First-principles data

According to DFT (PBEsol), Zn3Au2Sr2Si3 [C2] has a mean atomic volume of 19.5 Å³ per atom.

At the DFT-LDA level, dimagnesium tricarbide [Pnnm] shows a mean atomic volume of 12.1 Å³ per atom.

At the r2SCAN meta-GGA level, Ca2SrBaI8 [Immm] shows a mean atomic volume of 47.8 Å³ per atom.

In the lab, BiO2 (C2/c) shows a volume of 13.98 Å³/atom (diffraction). According to r2SCAN meta-GGA, dibismuth tetroxide [C2/c] has a mean atomic volume of 14.3 Å³ per atom.

At the PET-OMat-S (machine-learned potential) level, Y2Pt2Te [P-6m2] shows a mean atomic volume of 25.7 Å³ per atom.

According to DFT (PBEsol), ordered PbS0.25Se0.75 [P4/mmm] has a mean atomic volume of 27.7 Å³ per atom.

According to DFT (PBEsol), SiGe3C4 [Pm] has a mean atomic volume of 14.6 Å³ per atom.

At the r²SCAN+D3(BJ) level, InScO3 [Pnma] shows a mean atomic volume of 11.8 Å³ per atom.